Simulation summary

1. Cd4SSe3Te2Zn2 [C2]: PET-OMAD-S+D3(BJ) (machine-learned potential) polycrystalline shear modulus in the Voigt-Reuss-Hill approximation 13.41 GPa, VRH Young's modulus 37.28 GPa, maximum phonon frequency at Γ (simulation cell) 278.5 1/cm, energy relative to the composition-weighted average of Cd2ZnS2Te and Cd2ZnSe2Te in their I-4m2 forms 1.160 meV/atom, Hill-averaged Poisson ratio 0.390, longitudinal wave velocity of the polycrystalline aggregate 3.590 km s⁻¹
2. titanium tin platinum selenide TiSnPtSe6 [Cm]: rVV10 polycrystalline shear modulus in the Voigt-Reuss-Hill approximation 18.22 GPa, VRH Young's modulus 47.23 GPa, Hill-averaged Poisson ratio 0.296
3. intermetallic TaNbMoNi [F-43m]: MACE-MPA-0 (machine-learned potential) polycrystalline shear modulus in the Voigt-Reuss-Hill approximation 57.43 GPa, VRH Young's modulus 158.3 GPa, elastic stiffness constant C11 271.9 GPa, elastic stiffness constant C12 189.7 GPa, elastic stiffness constant C44 71.87 GPa, Hill-averaged Poisson ratio 0.379
4. BMg3N3 [P4/mmm], P4/mmm before relaxation: DFT (PBEsol) polycrystalline shear modulus in the Voigt-Reuss-Hill approximation 51.12 GPa, VRH Young's modulus 134.2 GPa, elastic stiffness constant C11 277.4 GPa, elastic stiffness constant C12 21.74 GPa, elastic stiffness constant C13 51.35 GPa
5. kesterite Ag2Se4SiZn: PET-OMAD-S (machine-learned potential) polycrystalline shear modulus in the Voigt-Reuss-Hill approximation 17.03 GPa, VRH Young's modulus 46.66 GPa, elastic stiffness constant C11 78.60 GPa, elastic stiffness constant C12 54.59 GPa, elastic stiffness constant C13 51.63 GPa, elastic stiffness constant C33 68.17 GPa
6. beryllium mercury telluride BeHg3Te4 [P-4m2]: PBEsol+D3(BJ) polycrystalline shear modulus in the Voigt-Reuss-Hill approximation 16.40 GPa, VRH Young's modulus 44.42 GPa, elastic stiffness constant C11 74.46 GPa, elastic stiffness constant C12 31.70 GPa, elastic stiffness constant C13 44.47 GPa, elastic stiffness constant C33 67.49 GPa
7. La2YF3Br6 [C2/m]: rVV10 polycrystalline shear modulus in the Voigt-Reuss-Hill approximation 12.43 GPa, VRH Young's modulus 31.50 GPa, maximum phonon frequency at Γ (simulation cell) 452.9 1/cm, Hill-averaged Poisson ratio 0.267
8. tin platinum selenide SnPtSe4 [Imma]: DFT (PBEsol) polycrystalline shear modulus in the Voigt-Reuss-Hill approximation 22.83 GPa, VRH Young's modulus 56.64 GPa, Hill-averaged Poisson ratio 0.241, longitudinal wave velocity of the polycrystalline aggregate 3.098 km s⁻¹, vt (polycrystal) 1.810 km s⁻¹
9. Al3As3In2Sb2 [Imm2]: PET-OMat-S (machine-learned potential) polycrystalline shear modulus in the Voigt-Reuss-Hill approximation 27.08 GPa, VRH Young's modulus 69.22 GPa, Hill-averaged Poisson ratio 0.278, Vickers hardness (empirical model) 4.089 GPa, longitudinal wave velocity of the polycrystalline aggregate 4.398 km s⁻¹, vt (polycrystal) 2.438 km s⁻¹
10. intermetallic AgCu5 [Pmmm]: MACE-MPA-0 (machine-learned potential) polycrystalline shear modulus in the Voigt-Reuss-Hill approximation 37.77 GPa, VRH Young's modulus 102.4 GPa, Hill-averaged Poisson ratio 0.356, longitudinal wave velocity of the polycrystalline aggregate 4.329 km s⁻¹, vt (polycrystal) 2.048 km s⁻¹, Debye temperature from elastic constants 291.2 K
11. zinc tin sulfide ZnSnS2 [C2/m]: DFT (PBEsol) polycrystalline shear modulus in the Voigt-Reuss-Hill approximation 24.86 GPa, VRH Young's modulus 65.56 GPa, Hill-averaged Poisson ratio 0.319, longitudinal wave velocity of the polycrystalline aggregate 4.238 km s⁻¹, vt (polycrystal) 2.187 km s⁻¹, Debye temperature from elastic constants 269.4 K
12. intermetallic Rh2ZnIn [P4/mmm]: PET-MAD-S 1.6 (machine-learned potential) polycrystalline shear modulus in the Voigt-Reuss-Hill approximation 82.70 GPa, VRH Young's modulus 211.8 GPa, elastic stiffness constant C11 254.5 GPa, elastic stiffness constant C12 113.0 GPa, elastic stiffness constant C13 112.9 GPa, elastic stiffness constant C33 258.4 GPa
13. intermetallic Nb2Mn [I4/mmm]: PET-OMat-S (machine-learned potential) polycrystalline shear modulus in the Voigt-Reuss-Hill approximation 62.17 GPa, VRH Young's modulus 167.6 GPa, elastic stiffness constant C11 296.5 GPa, elastic stiffness constant C12 114.2 GPa, elastic stiffness constant C13 140.8 GPa, elastic stiffness constant C33 264.3 GPa
14. intermetallic Au5Al3 [P4/mmm]: PET-OMat-S (machine-learned potential) polycrystalline shear modulus in the Voigt-Reuss-Hill approximation 15.03 GPa, VRH Young's modulus 43.37 GPa, elastic stiffness constant C11 137.3 GPa, elastic stiffness constant C12 128.3 GPa, elastic stiffness constant C13 119.2 GPa, elastic stiffness constant C33 135.0 GPa
15. intermetallic Fe7Mn [Im-3m]: SevenNet-0 (machine-learned potential) polycrystalline shear modulus in the Voigt-Reuss-Hill approximation 56.38 GPa, VRH Young's modulus 144.0 GPa, elastic stiffness constant C11 122.9 GPa, elastic stiffness constant C12 99.83 GPa, elastic stiffness constant C44 137.6 GPa, Hill-averaged Poisson ratio 0.277
16. magnesium copper phosphide MgCuP [P4/nmm]: DFT-LDA polycrystalline shear modulus in the Voigt-Reuss-Hill approximation 48.17 GPa, VRH Young's modulus 125.6 GPa, elastic stiffness constant C11 194.2 GPa, elastic stiffness constant C12 33.79 GPa, elastic stiffness constant C13 82.13 GPa, elastic stiffness constant C33 183.1 GPa
17. beta-cristobalite SiO2 [I-42d]: DFT (r2SCAN) polycrystalline shear modulus in the Voigt-Reuss-Hill approximation 32.74 GPa, VRH Young's modulus 66.91 GPa, relative energy E_rel (reference: P41212 structure) -1.21 meV/atom, Hill-averaged Poisson ratio 0.022, longitudinal wave velocity of the polycrystalline aggregate 5.502 km s⁻¹ [experiment: SiO2 (P3121): longitudinal speed of sound = 6.02 km/s (Voigt-Reuss-Hill average of measured elastic constants); SiO2 (amorphous): shear modulus = 32 GPa (293 K), Poisson's ratio = 0.17; SiO2 (amorphous, vitreous silica): Young's modulus = 72 GPa]
18. tantalum titanium nitride Ta2TiN3 [P-62c]: PET-OMat-S (machine-learned potential) polycrystalline shear modulus in the Voigt-Reuss-Hill approximation 162.4 GPa, VRH Young's modulus 406.3 GPa, elastic stiffness constant C11 466.5 GPa, elastic stiffness constant C12 186.5 GPa, elastic stiffness constant C13 140.9 GPa, elastic stiffness constant C33 581.3 GPa
19. cesium lithium palladium fluoride CsLiPdF6 [P312]: DFT (PBEsol) polycrystalline shear modulus in the Voigt-Reuss-Hill approximation 10.74 GPa, VRH Young's modulus 28.18 GPa, elastic stiffness constant C11 37.68 GPa, elastic stiffness constant C12 16.50 GPa, elastic stiffness constant C13 17.54 GPa
20. CdSe2Te3Zn4 [R3m]: Stillinger-Weber (force field) polycrystalline shear modulus in the Voigt-Reuss-Hill approximation 24.61 GPa, VRH Young's modulus 65.03 GPa, elastic stiffness constant C11 99.66 GPa, elastic stiffness constant C12 46.85 GPa, elastic stiffness constant C13 39.88 GPa, elastic stiffness constant C33 94.34 GPa
21. Cd3S2Se4Zn3 [Cm]: SevenNet-l3i5 (machine-learned potential) polycrystalline shear modulus in the Voigt-Reuss-Hill approximation 17.35 GPa, VRH Young's modulus 46.91 GPa, Hill-averaged Poisson ratio 0.352, longitudinal wave velocity of the polycrystalline aggregate 3.917 km s⁻¹, vt (polycrystal) 1.872 km s⁻¹, Debye temperature from elastic constants 212.9 K
22. PPd2SiSr [I4mm]: PET-OMAD-S (machine-learned potential) polycrystalline shear modulus in the Voigt-Reuss-Hill approximation 51.84 GPa, VRH Young's modulus 134.3 GPa, elastic stiffness constant C11 173.4 GPa, elastic stiffness constant C12 61.84 GPa, elastic stiffness constant C13 85.13 GPa, elastic stiffness constant C33 177.3 GPa
23. AlPSSe3 [P1]: PET-OMAD-S (machine-learned potential) polycrystalline shear modulus in the Voigt-Reuss-Hill approximation 14.29 GPa, VRH Young's modulus 35.70 GPa, Hill-averaged Poisson ratio 0.249, longitudinal wave velocity of the polycrystalline aggregate 3.403 km s⁻¹, vt (polycrystal) 1.968 km s⁻¹, Debye temperature from elastic constants 223.9 K
24. rubidium bismuth selenide RbBiSe2 [R-3m]: DFT (PBEsol) polycrystalline shear modulus in the Voigt-Reuss-Hill approximation 19.86 GPa, VRH Young's modulus 50.18 GPa, elastic stiffness constant C11 64.49 GPa, elastic stiffness constant C12 17.90 GPa, elastic stiffness constant C13 23.79 GPa